Computed values

DFT (PBE) gives the (11-20) facet of rhombohedral ordered NaLiTe0.5Se0.5 (R3m) (film 9.4 angstroms in thickness) an ionization potential (IP) of 4.26 eV.
DFT (PBEsol) gives the (100) facet of orthorhombic Hg2MgSTe2 (Imm2) (film 4.5 angstroms in thickness) an average distance from each atom to its closest neighbor of 2.586 Å, an extent of the slab's atomic coordinates along the surface normal of 4.144 Å and a minimum distance between any two atoms of 2.369 Å.
AM05 gives a neutral Mg-on-Sn antisite defect (MgSn) in C15b Laves phase MgCu4Sn (pure-element reservoirs, 24-atom supercell) (remark: doubtful: it includes the strain energy of another functional's geometry) an E_form of 0.32 eV.
B3LYP predicts that rock-salt cesium fluoride has a theoretical band gap of 7.57 eV. Measurements on it find a band gap of 9.9 eV (rocksalt).
HSE06 hybrid DFT predicts that trigonal ordered CdS0.5Se0.5 (P3m1) has a theoretical band gap of 1.78 eV.
PET-OMAD-S (machine-learned potential) predicts that rhombohedral RuAg (R-3m) has an average volume per atom of 14.8 A^3/atom.
r2SCAN meta-GGA predicts that L12 yttrium trialuminide has an average volume per atom of 19.1 A^3/atom.
DFT (PBE) predicts that the (100) facet of beta-GaAlO3 (film 17.7 angstroms in thickness) has an ionization potential (IP) of 6.83 eV.
PET-MAD-S 1.6 (machine-learned potential) predicts that a 2D sheet of ordered NbMo0.5W0.5Se4 has a formation energy per atom of -0.82 eV/atom.
MS2 predicts that a neutral P vacancy (site 2 of 5) in Ga6P5As (P3m1) (36-atom cell, from the pure elements) (remark: doubtful: it includes the strain energy of another functional's geometry) has an E_form of 3.39 eV.
SevenNet-0 (machine-learned potential) gives a neutral W-on-S antisite defect (WS) in a sheet of WS2 (tungsten disulfide) (36-atom supercell, W-rich conditions) an E_form of 3.25 eV.
SCAN predicts that monoclinic ordered Sb2S1.5Se1.5 (Pm) has a theoretical largest gap near EF of 1.083 eV and a theoretical E_LUMO − E_HOMO of 1.083 eV. Experiment gives Sb2S1.5Se1.5 (alloy, Pnma) a band gap of 1.33 eV (nanostructure, optical absorption).
optB88-vdW gives a 2D sheet of monoclinic W3S4Se2 (Cm) (thickness 1 layer) (remark: doubtful: it includes the strain energy of another functional's geometry) a formation energy per atom of -0.77 eV/atom.
DFT (PBE) gives the (100) facet of theta-Al2Cu (I4/mcm) (film 6.1 angstroms in thickness) a surface energy of 1.27 J/m^2.
DFT (PBE) predicts that orthorhombic YCoC2 (Amm2) has a unit-cell edge length a of 3.584 Å, a cell parameter along the b axis of 4.501 Å, a c-axis length of 5.973 Å, a crystallographic density Dx of 5.924 g/cc, an average distance from each atom to its closest neighbor of 1.833 Å and a minimum distance between any two atoms of 1.382 Å. When YCoC2 (Amm2) is measured, a = 3.54, b = 4.52, c = 6.03 Å (on the paper's own axes).
DFT (PBE) gives the (11-20) facet of hexagonal CrN (chromium nitride) (P-6m2) (film 4.0 angstroms in thickness) (remark: doubtful) a theoretical band gap of 0.00 eV.
MACE-MPA-0 (machine-learned potential) gives normal spinel zinc orthostannate (Fd-3m) a formation energy per atom of -1.56 eV/atom.
HSE06 hybrid DFT gives the (10-10) facet of hexagonal ordered Mg0.5Zn0.5Se (P63mc) (film 3.5 angstroms in thickness) a theoretical direct band gap of 3.597 eV.
r2SCAN meta-GGA predicts that a neutral W-on-Mo antisite (site 2 of 2) in Zr3WMo2N6 (P1) (36-atom cell) has an avg. 1NN radial relaxation around the defect (+ outward, − inward) of -0.026 Å and a largest host-atom relaxation distance of 0.033 Å.
rSCAN predicts that the (110) facet of tetragonal Ba2Te3 (I41md) (film 4.7 angstroms in thickness) has a theoretical direct band gap of 1.623 eV.
DFT-LDA gives the (100) surface of ZrTaIr2Si2 (Pmn21) (7.7 Å film) (remark: doubtful: it includes the strain energy of another functional's geometry) a surface energy of 3.23 J/m^2.
PBE+D3 gives a Cl dopant on an O site (ClO) (4-fold site) in orthorhombic ordered Sn0.5Si0.5O2 (Cmmm) (1 out of 16) (remark: doubtful: it includes the strain energy of another functional's geometry) a ΔE_sub of 2.62 eV.
HSE06@PBE gives the (100) facet of beta-NaFeO2-type zinc germanium nitride (film 8.3 angstroms in thickness) a theoretical direct band gap of 2.271 eV. Measurements on bulk ZnGeN2 (orthorhombic, Pna21) find a band gap of 3.3 eV.
PET-OMat-S (machine-learned potential) predicts that the (101) facet of tetragonal Mo2Co (I4/mcm) (film 9.2 angstroms in thickness) has a surface energy of 2.87 J/m^2.
MACE-MPA-0 (machine-learned potential) gives Y2ScSb3 (Immm) an average volume per atom of 28.5 A^3/atom.
r2SCAN meta-GGA predicts that orthorhombic ZrRuNiSi2 (F222) has an average DOS within approximately ±0.4 eV of the Fermi level of 0.444 states/eV per atom.
DFT (PBEsol) gives the (110) surface of CaB6 (Pm-3m) (8.8 Å film) an E_vac − EF of 5.11 eV. Experimentally, CaB6 (Pm-3m) has a work function of 2.86 eV (Richardson constant 2.6 A/cm2K2).
r2SCAN meta-GGA predicts that a 2D sheet of ordered WSe0.25S1.75 (remark: doubtful) has a CBM depth below vacuum of 4.07 eV.
r²SCAN+rVV10 gives fcc Ir (Fm-3m) an average volume per atom of 14.2 A^3/atom. As measured, it has a volume of 14.15 Å³/atom (diffraction).
r2SCAN meta-GGA predicts that an As dopant on a Te site (AsTe) (next to 3 Pt) in rhombohedral PdPtTe2 (R3m) (doped with 25% arsenic) has an average DOS within approximately ±0.4 eV of the Fermi level of 0.481 states/eV per atom.
DFT (PBEsol) predicts that 1T-platinum diselenide (P-3m1) (remark: doubtful: it includes the strain energy of another functional's geometry) has a formation energy per atom of -0.41 eV/atom.
DFT (PBEsol) gives a Br dopant on a Se site (BrSe) in pyrite-type osmium diselenide (1 out of 16) an average DOS within approximately ±0.4 eV of the Fermi level of 0.106 states/eV per atom.